Calculations on Al2B2NAs3 (space group #8) with r2SCAN yield a lowest optical phonon at the zone centre (negative if imaginary) of 78.51 cm⁻¹.
Calculations on Heusler TiCu2Al (+2% biaxial strain in the (110) plane) with LDA yield a volume of 13.2 Å³ per atom. When unstrained TiCu2Al (Fm-3m) is measured, the volume is 13.66 Å³/atom (diffraction).
With PET-OMAD-S (machine-learned potential), we obtain for PdAu (space group #51) a volume of 15.7 Å³ per atom.
Calculations on Zr3C (space group #71) with r2SCAN+rVV10 yield a volume of 19.2 Å³ per atom.
Calculations on SbSeS (space group #8) with LDA (remark: doubtful: it includes the strain energy of another functional's geometry) yield an energy of formation of -0.23 eV per atom.
Calculations on LaFe2C2 (space group #139) (+4.5% biaxial strain in the (001) plane) with PBEsol yield a volume of 12.5 Å³ per atom.
Calculations on AgTaO3 (space group R-3) with HSE06 (remark: doubtful: it includes the strain energy of another functional's geometry) yield an energy of formation of -2.12 eV per atom.
Calculations on NaH3N3C3O3Cl (space group #160) (-1.5% biaxial strain in the (0001) plane) with r2SCAN yield a volume of 13.3 Å³ per atom.
With MS-PBEl, we obtain for Ba2CdWO6 (space group #87) a volume of 15.0 Å³ per atom.
Calculations on Ba3ZrSn2O9 (space group #164) with DD-r2SCANH yield a calculated smallest direct gap of 5.837 eV.
With r2SCAN, we obtain for Ca2Zn3STe4 (space group R3m) an energy of formation of -1.05 eV per atom.
With PET-OMat-S+D3(BJ) (machine-learned potential), we obtain for AlB4N5 (space group #160) (+0.5% biaxial strain in the (0001) plane) a mean lattice thermal conductivity at 300 K of 180.2 W/(m K), a lattice thermal conductivity across the c axis at 300 K of 233.4 W/(m K) and a mean lattice thermal conductivity at 300 K with a single isotope of each element of 217.3 W/(m K).